Compound; Space group; System; experimental value; Method; Remark; Result
Rh₂FeLi₂C₂; Pbam, no. 55; -; -; GGA-PBE; -; atomic volume 9.9 Å³ per atom
NiPdGe₂; Pmn2₁, no. 31; -; -; GGA-PBEsol; -; atomic volume 14.6 Å³ per atom
WZrN₂; P-6, no. 174; (10-10)-plane biaxial strain: -1.5%; -; LAK; -; "DOS near E_F (about ±0.4 eV) 0.141 states/eV per atom; total energy per atom referenced to zero strain 10.10 meV per atom; ⟨σ_∥⟩ (tension positive) -8.619 GPa"
Al₂CaSi₂; P-3m1, no. 164; (0001)-plane biaxial strain: +3%; unstrained Al2CaSi2 (P-3m1): volume = 21.11 Å³/atom (diffraction); r²SCAN; -; atomic volume 22.0 Å³ per atom
Be₂PI; P3m1, no. 156; at the lattice parameters of Be₂AsI; -; LDA; doubtful; incompressibility 36 GPa
baddeleyite titanium dioxide; -; +3% shear deformation between [001] and [010]; -; r²SCAN; -; "nearest-neighbor distance averaged over all atoms 1.914 Å; shortest Ti nearest-neighbour distance 1.873 Å; largest Ti–ligand distance in the first coordination shell 2.253 Å"
AlBN₂; Pmc2₁, no. 26; under uniaxial strain of +2% in the [100] direction; -; LDA; doubtful; harmonic mean of the directional hole effective masses 1.048 m0
K2NiF4-type barium orthostannate; -; -; -; PET-OMat-S (machine-learned potential); without LO-TO splitting; highest Γ-point phonon frequency 556 cm^-1